HgAg₂GeTe₃S [Cm, #8] was studied in MACE-MPA-0 (machine-learned potential), where its speed of sound (shear waves, polycrystal) equals 1.276 km s⁻¹ and its Debye characteristic temperature from elastic data equals 136.2 K.
Within r2SCAN+rVV10, InCaSI [R3m, #160] is found to have a V/N of 31.4 A^3/atom.
AlGa₂AsSb₂ [P3m1, #156] was studied in HSE06 (remark: doubtful: it includes the strain energy of another functional's geometry), where its E_f equals -0.31 eV/atom.
GdFClI [R3m, #160] was studied in HSE06+D3(BJ), where its E_f equals -2.93 eV/atom.
In₄BAs₂PSb₂ [Cm, #8] (-2.4% (001) biaxial strain, out-of-plane dimension fixed) was studied in PBEsol, where its lowest ω_opt(Γ) (< 0 if imaginary) equals 14.81 1/cm.
ZnKSO₄F [C2/c, #15] was studied in r2SCAN+D3(BJ)-ATM (remark: doubtful), where its directional harmonic mean hole mass ⟨1/m_h*⟩⁻¹ equals 3.218 m0.
Within r2SCAN+rVV10, barium carbonate [R3m, #160] (remark: doubtful: it relaxed to a cell whose proportions differ from the given one's by over 8%) is found to have a V/N of 14.3 A^3/atom. As measured, BaCO3 (Pnma) has a volume of 15.19 Å³/atom (diffraction).
Within PBEsol, WC-type ZrS [P-6m2] (-2% biaxial strain in the (10-10) plane) is found to have a V/N of 16.9 A^3/atom. In experiments on unstrained ZrS (P4/nmm), the volume is 19.88 Å³/atom (diffraction).
Ga₂FeMn [P4/mmm, #123] was studied in HISS (remark: doubtful: it relaxed to a cell whose proportions differ from the given one's by over 8%), where its calculated bandgap energy equals 0.00 eV.
Within PET-OMat-S (machine-learned potential), orthorhombic tridymite (silicon dioxide) [C222₁, #20] is found to have a V/N of 15.6 A^3/atom. In the lab, SiO2 (C2221) shows a volume of 15.08 Å³/atom (diffraction).
AuMgCu2 [P4/mmm] (on the lattice of AuAgCu2) was studied in vdW-DF-cx, where its calculated bandgap energy equals 0.00 eV.
Within r2SCAN+D3(BJ)-ATM, ordered Mg₀.₆Cd₀.₄O [C2/m, #12] is found to have an E_f of -2.25 eV/atom.
PtCuF₆ [R3̄, #148] (uniaxial strain ∥ [0001]: +2%) was studied in MS1, where its density of states within about 0.2 eV of the Fermi energy equals 0.614 states/eV per atom, its spin polarization near E_F equals -100 % and its maximum local spin moment equals 0.808 μB.
CuIn3Sb2Te2 [P-4m2] (-3% uniaxial strain along [100], other dimensions held) was studied in r²SCAN, where its lowest ω_opt(Γ) (< 0 if imaginary) equals 33.00 1/cm.
RuBa₂H₆ [Fm3̄m, #225] was studied in LDA, where its directional harmonic mean hole mass ⟨1/m_h*⟩⁻¹ equals 4.784 m0.
VNbC [I4̄2d, #122] was studied in r²SCAN, where its D_calc equals 6.793 g/cm^3, its ⟨d_NN⟩ equals 2.046 Å, its cell parameter a equals 7.024 Å, its c equals 6.179 Å and its average distance from the Nb site to its 3 nearest neighbors equals 2.153 Å.